According to LDA, a V_Pt^× center in BaSrPt2As2 (P-3m1, #164) (24 atoms per supercell, pure elements as reference) (remark: doubtful: it includes the strain energy of another functional's geometry) has a formation energy E_f of 1.1 eV.
According to PBEsol+D3, chalcopyrite copper thiogallate(1 1 0) (I-42d, #122) (slab thickness = 7.5 Å) has an electron affinity χ of 3.7 eV.
According to PBEsol, GeSiO4 (I-4, #82) has a computed largest gap near EF of 4.756 eV and a computed electronic gap between occupied and empty levels of 4.756 eV.
At the PBE level, Ti3CN2(10-10) (P-3m1, #164) (slab thickness = 10.5 Å) shows a WF of 3.9 eV.
At the PBE level, SiGe (Pm, #6) shows a cell parameter a of 6.855 Å, a b-axis length of 3.962 Å and a lattice parameter c of 12.99 Å.
Measurements on Ta2O5 (Pmmm) find a volume of 12.73 Å³/atom (diffraction). According to SevenNet-l3i5 (machine-learned potential), Ta2O5 (Cmmm) has a V/N of 14 Å3/atom.
According to PBEsol, a Zn_Al center in Ga3AlN4 (P3m1, #156) (+3% biaxial strain in the (0001) plane, 1/4 doping) has a cell parameter a of 3.260 Å, a lattice parameter c of 10.16 Å, a ⟨d⟩ from the doped site to its 4 NNs of 2.039 Å and a volumetric strain based on volume per atom of 0.369 %.
According to r2SCAN, FeCo5(11-20) (P-6m2, #187) (slab thickness = 7.4 Å) has an electronic density of states near the Fermi level (within about 0.2 eV) of 0.719 states/eV per atom, a spin polarization around the Fermi energy of -64.43 % and a maximum local spin moment of 3.064 Bohr magnetons.
According to PBE+D3(BJ), I substituting for Se in MoTaS3Se (P3m1) (1 in 4) has a substitution energy E_sub of 0.7 eV.
According to rev-vdW-DF2, an isolated sheet of NbWSe4 (Cm, #8) (thickness 1 layer) has an electronic density of states near the Fermi level (within about 0.2 eV) of 0.604 states/eV per atom.
According to PBEsol, a V_Ca^× center in CaAu5 (F-43m, #216) (24-atom simulation cell) has an average outward movement of the atoms coordinating the defect site of -0.034 Å and a largest host-atom relaxation distance of 0.397 Å.
At the PBE+D3(BJ) level, SeS2 (C2) shows a cell parameter a of 7.575 Å, a b-axis length of 4.031 Å, a lattice parameter c of 4.659 Å, a ρ_calc of 3.341 g cm⁻³, an average nearest-neighbor distance of 2.134 Å and an average nearest-neighbor distance around Se (CN = 2) of 2.269 Å.
At the AM05 level, Ge substituting for As (site 2 of 3) in Ga4AlP2As3 (Cm) (1 in 9) (remark: doubtful: it includes the strain energy of another functional's geometry) shows a substitution energy E_sub of 1.2 eV.
At the PBE level, LaY(11-20) (P-6m2, #187) (slab thickness = 7.1 Å) shows an electronic density of states near the Fermi level (within about 0.2 eV) of 1.541 states/eV per atom.
At the PBE level, trirutile magnesium ditantalate(0 0 1) (slab thickness = 4.6 Å) shows an electron affinity χ of 5.6 eV.
As measured, bulk NiMn (L1_0, P4/mmm) has a band gap of 0 eV (a metal, no gap). At the LDA level, L10 NiMn(1 1 0) (P4/mmm, #123) (slab thickness = 10.2 Å) shows a computed E_gap of 0.0 eV.
At the PET-OMat-S (machine-learned potential) level, RuIr2NiAl4 (Pmmm) shows a G_VRH of 115.0 GPa, a VRH-averaged elastic modulus E of 289.6 GPa, a highest zone-center phonon frequency of the computed cell of 435.6 cm⁻¹, a ν (Hill average) of 0.259, a vL (polycrystal) of 5.883 km s⁻¹ and an isotropic aggregate VS of 3.355 km s⁻¹.
According to r²SCAN+rVV10, a Ta_W center (site 2 of 2) in NbW2ReS8 (Pmm2, #25) (1 out of 4) has an electronic density of states near the Fermi level (within about 0.4 eV) of 0.355 states/eV per atom.
At the PBEsol level, PdPt3Se4S4 (P-1, #2) shows an alloy formation enthalpy from the P21/c parent compounds PdSeS and PtSeS of -0.963 meV atom⁻¹.
At the PBE level, an Y_Ta center in a sheet of TaSe2 (tantalum(IV) selenide) (doped with 14.3% yttrium) shows a WF of 5.5 eV.
At the r²SCAN+rVV10 level, the (110) surface of WCoCuAl (P4mm) (7.9 Å film) shows a magnetic moment of 0.3 Bohr magnetons per atom.
According to HSE06@PBE, RbNaH2O2 (Pm, #6) has a computed largest gap near EF of 4.237 eV and a computed electronic gap between occupied and empty levels of 4.237 eV.
At the PBEsol level, Ti2NbRu3 (Cmmm, #65) shows a ΔEf of -0.6 eV per atom.
According to PBE, Bi2Sb2Te5Se(0 1 0) (Cm, #8) (slab thickness = 6.4 Å) has an electron affinity χ of 4.3 eV.
According to r²SCAN+rVV10, a V_Te^× center (site 1 of 4) in MoSeTe (Cm, #8) (24 atoms per supercell, pure elements as reference) has a formation energy E_f of 2.4 eV.
According to PBEsol, AlGaN2(10-10) (R-3m, #166) (slab thickness = 5.1 Å) (remark: doubtful: it includes the strain energy of another functional's geometry) has a surface energy of 2.6 J/m^2.
According to PET-OMat-S (machine-learned potential), Fe5Pt3Ni4 (Pm, #6) has a ΔEf of -0.1 eV per atom.
At the r2SCAN level, a C_P center (site 2 of 3) in Al2PAs (Pm, #6) (doped with 8.33% carbon) shows a cell parameter a of 6.793 Å, a b-axis length of 3.900 Å, a lattice parameter c of 9.583 Å, a ⟨d⟩ from the doped site to its 4 NNs of 2.004 Å and a volumetric strain based on volume per atom of -2.199 %.
According to PBE, a Zn_Ge center in SnGe (Fmmm, #69) (+3% equibiaxial strain parallel to (001), Zn doping level 10%) has an electronic density of states near the Fermi level (within about 0.4 eV) of 0.443 states/eV per atom.
Experiment gives SnS2 (hexagonal, P-3m1) a formation enthalpy of -0.5307 eV/atom (298.15 K). At the PBE+D3(BJ) level, 4H-stannic sulfide (P63mc, #186) shows a ΔEf of -0.5 eV per atom.
At the PET-OMat-S (machine-learned potential) level, the (10-10) surface of TaSiC2 (P63mc) (5.6 Å film) shows a surface energy of 1.4 J/m^2.
According to r2SCAN, the (111) surface of gamma′-Ni3Al (Pm-3m) (8.1 Å film) has an electronic density of states near the Fermi level (within about 0.2 eV) of 0.625 states/eV per atom, a spin polarization around the Fermi energy of -46.01 % and a maximum local spin moment of 0.426 Bohr magnetons.